{"compound": "monoclinic BaAg2SiS2Te2", "space_group": "C2, #5", "method": "HSE06", "computed band-gap energy [eV]": 1.7}
{"compound": "trigonal ScIn2N3", "space_group": "P-3m1, #164", "method": "PBE0", "computed band-gap energy [eV]": 2.9}
{"compound": "rhombohedral IGZO", "space_group": "R3m, #160", "system": "+2% biaxial strain in the (0001) plane", "measured": "unstrained InGaZnO4 (R-3m): band gap = 3.27 eV (powder, optical gap)", "method": "RS-DDH", "computed minimum direct band gap [eV]": 3.361}
{"compound": "cubic Ba2Sb", "space_group": "Fm-3m, #225", "method": "PBEsol", "remark": "without LO-TO splitting", "ω_max(Γ) [cm-1]": 108}
{"compound": "HgGeF6", "space_group": "R-3", "method": "PBEsol", "elastic constant C33 [GPa]": 49.78, "elastic constant C44 [GPa]": 20.01, "Poisson's ratio (Hill)": 0.267, "polycrystalline longitudinal sound velocity [km s⁻¹]": 2.546, "transverse wave speed cT in a polycrystalline solid [km s⁻¹]": 1.435, "elastic-constant Debye temperature TD [K]": 198.1}
{"compound": "rhombohedral nickel(II) oxide", "space_group": "R-3m, #166", "measured": "band gap = 4.0 eV (powder, O K-edge x-ray emission and absorption)", "method": "PBEsol+DMFT", "computed band-gap energy [eV]": 4.5}
{"compound": "Ba2SrIn2", "space_group": "P-3m1", "method": "PBEsol", "remark": "doubtful", "intrinsic resistivity at 300 K [μΩ·cm]": 107}
{"compound": "rhombohedral RbYS2", "space_group": "R3m, #160", "measured": "RbYS2 (R-3m): volume = 26.95 Å³/atom (302 K, diffraction)", "method": "PBEsol", "V/N [Å^3/atom]": 27}
{"compound": "rhombohedral Cd2InAl3O8", "space_group": "R-3m, #166", "method": "r2SCAN", "electron band mass [mₑ]": 0.29}
{"compound": "MoB3", "space_group": "R-3m", "method": "RPA@r2SCAN", "ΔHf [eV/atom]": -0.3}
{"compound": "trigonal In6NP2As3", "space_group": "P3m1, #156", "system": "+1% biaxial strain in the (0001) plane", "method": "PBEsol", "computed band-gap energy [eV]": 0.0}
{"compound": "monoclinic BaMgYWO6", "space_group": "Cm, #8", "method": "r2SCAN", "DOS near EF (about ±0.2 eV) [states/eV per atom]": 0.499}
{"compound": "rock-salt niobium monocarbide", "space_group": "Fm-3m, #225", "system": "+0.75% uniaxial strain along [111]", "method": "HSE06", "DOS near EF (about ±0.2 eV) [states/eV per atom]": 0.286, "avg. Fermi velocity vF [10⁵ m/s]": 10.31, "E_strain [meV atom⁻¹]": 1.052, "uniaxial stress (tension positive) [GPa]": 3.909}
{"compound": "monoclinic RbAuSeS2", "space_group": "C2/c, #15", "method": "PBEsol", "lowest Γ-point phonon frequency excluding acoustic modes (imaginary reported as negative) [cm-1]": 22.57, "ε∞ (isotropic average)": 6.706, "zero-frequency electronic refractive index (directional average)": 2.590}
{"compound": "Na3As-type lithium phosphide", "method": "PET-OMAD-S (machine-learned potential)", "GH [GPa]": 34.18, "aggregate Young's modulus Y (VRH) [GPa]": 79.71, "elastic constant C11 [GPa]": 98.85, "elastic constant C12 [GPa]": 21.87, "elastic constant C13 [GPa]": 1.82, "elastic constant C33 [GPa]": 109.7}
{"compound": "tetragonal YW2Si2C", "space_group": "P4/mmm, #123", "method": "PBEsol+SOC", "DOS near EF (about ±0.2 eV) [states/eV per atom]": 0.415}